When Ge3Sn (R3m) (+3% uniaxial strain along [11-20]) is calculated with SevenNet-l3i5 (machine-learned potential), the volume per atom is 27 Å³ per atom.
We ran SevenNet-0 (machine-learned potential) on TaV2MoSe6 (R3) and found that its volume per atom is 20 Å³ per atom.
We ran DFT (PBE) on cubic scandium fluoride and found that its volume per atom is 17 Å³ per atom. In the lab, it shows a volume of 16.15 Å³/atom (300 K, diffraction).
When Li2SrGeS4 (I-42m) (-1.6% biaxial strain in the (001) plane) is calculated with PET-MAD-S 1.6 (machine-learned potential), the volume per atom is 21 Å³ per atom. Measurements on unstrained Li2SrGeS4 (I-42m) find a volume of 20.73 Å³/atom (293 K, diffraction).
When Mo3InTe3 (P63/m) is calculated with DFT (PBE), the volume per atom is 26 Å³ per atom.
We ran rev-vdW-DF2 on tetragonal ZnCd$_2$Te$_3$ (#119) and found that its volume per atom is 34 Å³ per atom.
We ran MACE-MPA-0 (machine-learned potential) on beta-Y2Si2O7 (C2/m) (-0.5% uniaxial strain along [001]) and found that its volume per atom is 13 Å³ per atom. In the lab, unstrained Y2Si2O7 (C2/m) shows a volume of 12.92 Å³/atom (280 K, diffraction).
We ran PBEsol+D3 on orthorhombic Zn$_4$HgSe$_4$Te (#44) ((001)-plane biaxial strain: +1.2%) and found that its volume per atom is 25 Å³ per atom.
When orthorhombic AlGa$_2$In$_2$Sb$_5$ (#21) is calculated with DFT (PBEsol) (remark: doubtful: it relaxed to a cell whose proportions differ from the given one's by over 8%), the volume per atom is 31 Å³ per atom.
We ran DFT (PBE) on monoclinic Zn$_8$S$_2$Se$_3$Te$_3$ (#6) and found that its volume per atom is 25 Å³ per atom.
We ran PBE+D3 on hexagonal SbAgSn$_2$Al$_2$ (#187) (at 1.5 gigapascals) and found that its volume per atom is 22 Å³ per atom.
When rhombohedral ordered AlP$_{0.5}$As$_{0.5}$ (#160) is calculated with DFT (PBEsol), the volume per atom is 22 Å³ per atom.
We ran rVV10 on AlIn2GaO6 (P-6m2) and found that its volume per atom is 12 Å³ per atom.
We ran DFT-LDA on hexagonal gallium arsenide (GaAs) (#194) and found that its volume per atom is 25 Å³ per atom. Experimentally, GaAs (F-43m) has a volume of 22.59 Å³/atom (diffraction).
We ran DFT (PBE) on HfZrTi2O8 (I-4m2) and found that its volume per atom is 12 Å³ per atom.
When orthorhombic CSn$_5$ (#44) (at 2 gigapascals) is calculated with DFT-LDA, the volume per atom is 25 Å³ per atom.